First-principles data

According to PET-OMAD-S (machine-learned potential), InGaAl2P4 [Pmm2] has a volume of 21.5 Å³ per atom. At the rev-vdW-DF2 level, Pd2Ga [P-62m] shows a volume of 15.0 Å³ per atom. As measured, Pd2Ga (Pnma) has a volume of 14.54 Å³/atom (diffraction). At the PBE level, Dy3Ni2Sn3 [Cmcm] shows a volume of 22.2 Å³ per atom. According to MACE-MPA-0 (machine-learned potential), silica [Cc] has a volume of 15.8 Å³ per atom. Experiment gives it a volume of 14.65 Å³/atom (diffraction). At the LDA level, ZrTi3O8 [C2/m] (biaxial ε∥ = -1%, (001) plane) shows a volume of 10.6 Å³ per atom. According to PBEsol, AgAuI2 [P3m1] has a volume of 32.9 Å³ per atom. According to PET-OMat-S (machine-learned potential), Fe3Au3O8 [R32] has a volume of 13.0 Å³ per atom. At the r2SCAN+rVV10 level, BaSrZr2O6 [Imm2] (at 4 GPa) shows a volume of 14.0 Å³ per atom. At the vdW-DF-C09 level, t-tellurium (pressurized to 4.5 GPa) shows a volume of 29.7 Å³ per atom. When Te (P3121) at ambient pressure is measured, the volume is 33.94 Å³/atom (diffraction). According to r²SCAN, CaCu5-type LaCo5 has a volume of 14.7 Å³ per atom. Experiment gives it a volume of 14.96 Å³/atom (diffraction). At the PET-OMAD-S (machine-learned potential) level, cadmoselite (cadmium selenide) shows a volume of 28.2 Å³ per atom. When it is measured, the volume is 28.05 Å³/atom (diffraction). At the SevenNet-l3i5 (machine-learned potential) level, manganese bismuth [Cmcm] shows a volume of 23.3 Å³ per atom. Experiment gives MnBi (P63/mmc) a volume of 24.50 Å³/atom (diffraction). At the r²SCAN level, Cd7Si [P4/mmm] shows a volume of 21.2 Å³ per atom. According to MACE-MPA-0 (machine-learned potential), Mg4ZrSiO8 [C2/m] has a volume of 11.1 Å³ per atom. According to LDA, Sc2Ge2Se2S3 [P3m1] has a volume of 20.4 Å³ per atom. At the MACE-MPA-0 (machine-learned potential) level, TaMoN [P4/nmm] shows a volume of 12.2 Å³ per atom. As measured, it has a volume of 12.34 Å³/atom (diffraction). At the PET-OMAD-S (machine-learned potential) level, Sc3Y2N5 [I4/mmm] shows a volume of 12.5 Å³ per atom. At the PET-MAD-S 1.6 (machine-learned potential) level, rhombohedral potassium niobate (uniaxially strained by -1% along [0001]) shows a volume of 13.0 Å³ per atom. Experimentally, unstrained KNbO3 (P4mm) has a volume of 12.98 Å³/atom (diffraction). According to PBEsol, Ti2CrMoAl12 [P4/mmm] (+0.75% uniaxial strain along [100]) has a volume of 15.1 Å³ per atom. According to r²SCAN, Hf3C2 [P63/mmc] (at 1.5 GPa) has a volume of 14.9 Å³ per atom. At the PET-OMat-S (machine-learned potential) level, Ag3In4Sn [Pm] shows a volume of 23.8 Å³ per atom. At the PET-OMat-S (machine-learned potential) level, Cd2SSe [I2_12_12_1] (biaxial ε∥ = -1%, (001) plane) shows a volume of 27.8 Å³ per atom. At the SevenNet-0 (machine-learned potential) level, LaCo2B2 [I4/mmm] (+1.6% biaxial strain in the (001) plane) shows a volume of 13.4 Å³ per atom. According to PET-OMat-S (machine-learned potential), TaW2N3 [P-6m2] has a volume of 10.6 Å³ per atom.